Task: estimate the GFN1-xTB (tight binding) result for Al₄NPAs₂ (P-42m, #111) (+1% biaxial strain in the (001) plane).
Answer: volume 19.0 Å³ per atom

Q: What does DFT (PBEsol) give for ordered Mg₀.₂₅Zn₀.₇₅O (R-3m, #166)?
A: The volume is 9.7 Å³ per atom.

Q: What does PET-MAD-S 1.6 (machine-learned potential) give for Sc₂CF₂ (P-3m1, #164)?
A: The volume is 12.8 Å³ per atom.

Q: What does hybrid DFT (HSE06) give for SnMgBr₆ (R-3, #148) (+3% biaxial strain in the (0001) plane)?
A: The volume is 30.4 Å³ per atom.

Q: What does vdW-DF-C09 give for Cu2PtNi (Pmmm)?
A: The volume is 12.2 Å³ per atom.

Q: What does HSE12s give for tetragonal SiS2 (I-42d)?
A: The volume is 22.3 Å³ per atom.
Measurements on SiS2 (I-42d) find a volume of 21.34 Å³/atom (diffraction).

Task: estimate the DFT (r2SCAN) result for YTeH (P6₃/mmc, #194).
Answer: volume 19.7 Å³ per atom

Q: What does DFT (PBEsol) give for Al₂SSe₂ (Cc, #9) (-1% biaxial strain in the (010) plane)?
A: The volume is 23.3 Å³ per atom.

Q: What does WC give for Al₃CoSc₃Ge₂ (P-62m, #189)?
A: The volume is 16.5 Å³ per atom.

Task: estimate the BEEF-vdW result for Ga₄InAsSb₄ (R3m, #160).
Answer: volume 30.7 Å³ per atom

Q: What does DFT (PBEsol) give for TiNbWAl (Cmm2)?
A: The volume is 16.1 Å³ per atom.

Task: estimate the hybrid DFT (HSE06) result for BiSn₃Al₂Au₄Sb₂ (I-42m, #121).
Answer: volume 24.4 Å³ per atom

Task: estimate the DFT (PBEsol) result for Sc₃As₂ (R-3m, #166).
Answer: volume 21.7 Å³ per atom
In the lab, Sc3As2 (Pnma) shows a volume of 20.49 Å³/atom (diffraction).

Task: estimate the r²SCAN+rVV10 result for MoZr₂Se₃Te₃ (P3m1, #156).
Answer: volume 26.2 Å³ per atom

Task: estimate the hybrid DFT (HSE06) result for NbY₆O₁₂ (R-3, #148).
Answer: volume 13.4 Å³ per atom

Task: estimate the MS-PBEl result for Al₂Se₅ (I4/m, #87).
Answer: volume 26.5 Å³ per atom